Formula	Symmetry	Case	Method	Remark	Result	measured
In₃GaO₆	R3	-3% biaxial strain in the (0001) plane	PBE	-	mean in-plane stress (negative in compression) -10.34 GPa	-
ScCu2InO4	P-3m1	+2% biaxial strain in the (0001) plane	PBEsol	without LO-TO splitting	highest phonon wavenumber at q = 0 (without LO–TO splitting) 726 cm⁻¹	-
GeSi₇	Pm	+2.4% uniaxial strain along [001], other dimensions held	GFN1-xTB (tight binding)	without LO-TO splitting	highest phonon wavenumber at q = 0 (without LO–TO splitting) 425 cm⁻¹	-
Ti₃Co₃GeSi₂	P6̄	-	LDA	-	formation enthalpy -0.8 eV/atom	-
Na₃CuI₄	R3̄m	at 2 GPa	PBE	-	V/N 29 Å³/atom	-
HfZrO4	P-4m2	-1.6% biaxial strain in the (110) plane	PET-OMAD-S (machine-learned potential)	-	E_strained − E_unstrained 7.362 meV/atom; mean in-plane stress (negative in compression) -7.039 GPa	-
Hg₂SSe	P3m1	-	HSEsol	-	calculated VBM–CBM gap 0.0 eV	-
TaSiC₂	P3m1	-	LDA	-	formation enthalpy 0.1 eV/atom	-
ZnMn₂Te₄	Fd3̄m	-1.5% biaxial strain in the (111) plane	PBE	-	V/N 27 Å³/atom	-
Hf₃ZrO₈	Pmm2	+2.25% biaxial strain in the (100) plane	PBEsol	-	calculated smallest direct gap 4.345 eV	-
AuBiSSe	R3m	at 3 GPa	PBEsol	-	hole effective mass (harmonic mean over directions) 0.528 m_0	-
zinc-blende CdS	-	-	mBJ	-	calculated VBM–CBM gap 2.6 eV	band gap 2.4 eV (zincblende, 300 K, direct)
AlGa₃O₆	Cm	-	HSE06@PBE	-	calculated VBM–CBM gap 4.5 eV	Al0.5Ga1.5O3 (alloy, monoclinic beta, C2/m): band gap 5.15 eV (film, XPS energy loss onset)
wurtzite SiGe	P6₃mc	-	rSCAN	-	V/N 21 Å³/atom	-
HfSi₂CGe₂	P3m1	-	r2SCAN	doubtful: it includes the strain energy of another functional's geometry	formation enthalpy 0.0 eV/atom	-
GeSi₂O₆	C222	-1.5% biaxial strain in the (001) plane, other dimensions held	PET-OMat-S+D3(BJ) (machine-learned potential)	-	E_strained − E_unstrained 4.997 meV/atom; mean in-plane stress (negative in compression) -3.695 GPa	-
HfGeSi2O8	Pm	-	GW (G0W0@PBE)	-	calculated VBM–CBM gap 4.0 eV	-
SrCaZr₂O₆	P4/mmm	-	LDA	-	calculated VBM–CBM gap 3.2 eV	-
TiN	P6₃/mmc	-	r2SCAN	-	theoretical density 4.618 g cm⁻³; ⟨dNN⟩ 2.016 Å; lattice parameter a 3.491 Å; lattice constant c 4.215 Å; average nearest-neighbor distance at the 4-coordinate Ti site 2.039 Å	TiN (cubic (fcc), Fm-3m): density 5.4 g/cm³
Nb₂O₅	Cmmm	-	PBE	-	hole effective mass (harmonic mean over directions) 2.134 m_0	-
post-spinel CaV₂O₄	-	-	PBE+U	-	V/N 11 Å³/atom	volume 10.54 Å³/atom (diffraction)
GeSi₄C	P3m1	-1% biaxial strain in the (0001) plane	GFN1-xTB (tight binding)	-	V/N 18 Å³/atom	-
Cr₂OSeI₂	Pmm2	-	r²SCAN+rVV10	-	calculated VBM–CBM gap 0.2 eV	-
TaSbO5	I4mm	at 20 GPa	PBEsol	-	lattice parameter a 5.254 Å; lattice constant c 7.880 Å; theoretical density 5.843 g cm⁻³; ⟨dNN⟩ 1.823 Å	-
Ca₈ZnCdO₁₀	R3̄m	-	MACE-MPA-0 (machine-learned potential)	-	lowest optical-branch frequency at the BZ center (negative for an imaginary mode) 43.11 cm⁻¹	-
CuCrHfSe₄	P2/m	+1% uniaxial strain along [001]	PBEsol	-	net magnetic moment μ 0.4 Bohr magnetons per atom	-
Bi₂OSe₂	-	sheet	optB88-vdW	-	calculated smallest direct gap 1.176 eV	-
LaBi₃O₈	Cm	+4.5% biaxial strain in the (100) plane	PBEsol	-	calculated smallest direct gap 1.080 eV	-
TaNbC2	P-6m2	-	MACE-MPA-0 (machine-learned potential)	-	VRH shear modulus G 77.39 GPa; Young's modulus (Voigt–Reuss–Hill average) 212.9 GPa	-
W₂SeTe₃	P3m1	-	revPBE	-	calculated VBM–CBM gap 0.8 eV	-
GeSc₂S₄	I4̄m2	-	PBE	-	formation enthalpy -1.3 eV/atom	-
SiSn	Pmma	-1.5% biaxial strain in the (001) plane	PET-MAD-S 1.6 (machine-learned potential)	-	E_strained − E_unstrained 3.732 meV/atom; mean in-plane stress (negative in compression) -1.490 GPa	-